Simulation summary

We ran PBEsol on BVO4 in Cmmm and found that its mean atomic volume is 8 A^3/atom.

When ordered GaP0.25As0.75 in P3m1 is calculated with PW91, the directionally averaged hole effective mass (harmonic mean) is 0.076 m0.

We ran PBE on Sn4SSeTe2 in P2/m and found that its lowest zone-center optical phonon frequency (negative if imaginary) is -62.66 cm⁻¹.

When Ga2NSb in P-4m2 is calculated with LDA (remark: doubtful), the mean density of states in a window of roughly ±0.2 eV centred on E_F is 0.336 states/eV per atom.

We ran PBE on a 2D slab of BiSbSeTe2 (+1.6% in-plane uniaxial strain perpendicular to the shortest lattice vector) (remark: doubtful) and found that its E_vac − E_CBM is 4.7 eV.

We ran PBE on CuScO2 in R3m and found that its ρ is 4.478 g/cc, its mean nearest-neighbour (NN) spacing is 1.996 Å, its a-axis length is 3.477 Å, its c is 14.93 Å and its average Sc-site bond length (4 nearest neighbors) is 2.039 Å.

We ran PET-OMAD-S (machine-learned potential) on zinc-blende CdTe in F-43m (+1.2% biaxial strain in the (001) plane) and found that its mean atomic volume is 35 A^3/atom. When unstrained CdTe (F-43m) is measured, the volume is 34.01 Å³/atom (diffraction).

We ran LDA on InGa3N3Sb in P3m1 (-0.8% biaxial strain in the (0001) plane) and found that its mean density of states in a window of roughly ±0.2 eV centred on E_F is 0.123 states/eV per atom, its strain energy is 2.005 meV atom⁻¹ and its mean in-plane stress σ_∥ (positive = tensile) is -2.711 GPa.